{"formula": "Ca3PtN (calcium platinum nitride)", "sg": "Pm-3m, #221", "case": "(110) slab", "xc": "r2SCAN+rVV10", "surface energy per unit area [J m-2]": 0.89}
{"formula": "CuAlSiSe4", "sg": "P222, #16", "xc": "HSE06+D3", "formation energy [eV per atom]": -0.62}
{"formula": "HO–Si(NH)–O–Si–CH3 dimers at +1.5% strain", "xc": "r2SCAN ΔSCF with a full core hole", "shift of the nitrogen 1s core level [eV]": -1.01, "Si 2p chemical shift for the right-hand atom [eV]": 1.18}
{"formula": "Sc5Sn4O8F7", "sg": "C2/m, #12", "xc": "r2SCAN+rVV10", "net spin moment [μB per atom]": 0.00}
{"formula": "Cu(0.42% Zr) with Σ5(310) grain boundaries and 30 nm grain size", "xc": "PBE", "activation energy for diffusion of matrix atoms in the solute-covered GB [eV]": 1.36, "energy of the segregated relative to the unsegregated state [eV]": -1.80}
{"formula": "CuKrBr", "sg": "P4/nmm", "xc": "DD-r2SCANH with spin-orbit coupling", "DD-r²SCANH direct–fundamental gap difference Eg,dir − Eg [eV]": 0.00}
{"formula": "Mg2OsH6 (magnesium osmium hydride)", "sg": "Fm-3m, #225", "xc": "r2SCAN", "formation energy [eV per atom]": -0.40}
{"formula": "lead in aluminum at 145°C", "xc": "PBEsol barriers and modes in the five-frequency model", "base-10 logarithm of the solute diffusivity D in cm²/s": -13.87}
{"formula": "LiNi2Ga intermetallic", "sg": "Fm-3m, #225", "xc": "r2SCAN", "volume [A^3/atom]": 11.2}
{"formula": "Er3Cu4Si4 (erbium copper silicide)", "sg": "Immm, #71", "xc": "r2SCAN", "remark": "4f moments left out", "net spin moment [μB per atom]": 0.00}
{"formula": "Ba2Th3Ge4 (barium thorium germanide)", "sg": "P-3m1, #164", "xc": "r2SCAN", "net spin moment [μB per atom]": 0.00}
{"formula": "PaAsO", "sg": "P4/nmm, #129", "xc": "r2SCAN", "formation energy [eV per atom]": -2.44}
{"formula": "A-type NiSi2/Si at a doping level of 3 × 10²⁰/cm³", "xc": "PBEsol", "interfacial work of separation [J m-2]": 2.61}
{"formula": "Ir2Pt3Ga intermetallic", "sg": "C2/m, #12", "xc": "r2SCAN", "ρ_calc [g/cm3]": 19.47, "cohesive energy (E_coh) [eV per atom]": 5.79, "density of states at the Fermi level [per eV per atom]": 0.822}
{"formula": "Sc2Ir3Si (scandium iridium silicide)", "sg": "P63/mmc, #194", "xc": "r2SCAN", "ρ_calc [g/cm3]": 12.13, "E_hull (compound itself excluded from the hull) [meV/atom]": 17, "cohesive energy (E_coh) [eV per atom]": 6.74, "density of states at the Fermi level [per eV per atom]": 0.50}
{"formula": "La3Ru2Cu2Zn4", "sg": "Immm", "xc": "r2SCAN", "volume [A^3/atom]": 19.5}
{"formula": "tricalcium silicate", "sg": "P4/ncc, #130", "experiment": "Ca3SiO5 (phase not stated): formation enthalpy = -2929.2 kJ/mol (single crystal, 298 K)", "xc": "r2SCAN", "formation energy [eV per atom]": -3.29}
{"formula": "0.5 µm of Si, doped to 2e15 cm⁻³", "xc": "PBEsol", "energy relative to the constituent binaries [meV/atom]": 0.0}
{"formula": "Rb2Sn2O3 (rubidium tin oxide)", "sg": "I213, #199", "experiment": "Rb2Sn2O3 (R-3m): volume = 23.07 Å³/atom (diffraction)", "xc": "r2SCAN", "volume [A^3/atom]": 23.2}
{"formula": "CdBeSiSe4", "sg": "I-4", "xc": "r2SCAN", "formation energy [eV per atom]": -0.68}
{"formula": "NdNiRuSbAs", "sg": "P4/nmm, #129", "xc": "r2SCAN", "volume [A^3/atom]": 18.8}
{"formula": "Sn in Al27Ga19In2N48", "xc": "HSE (32% exact exchange)", "mixing energy with respect to the strain-free binaries [meV per cation]": 33}
{"formula": "zinc-doped Ga2O3 with a dopant concentration of 10^16 cm⁻³, annealed at 750 °C after growth at 750 °C, an anion share of 1 and a hydrogen partial pressure of 10^0 bar", "xc": "Our DFT code (r2SCAN)", "remark": "hydrogen from H2 or its compound with the anion, whichever gives it the lower chemical potential", "acceptor level measured from the valence-band edge [eV]": 0.385}
{"formula": "as-grown Si:Ga (Ga concentration 10^20.04 cm⁻³, growth at 700 °C)", "xc": "VASP (PBEsol with hybrid band edges)", "log₁₀(p/cm⁻³)": 20.04, "log₁₀(compensating charge density/cm⁻³)": 17.57, "solute supersaturation Δμ [eV]": 0.453}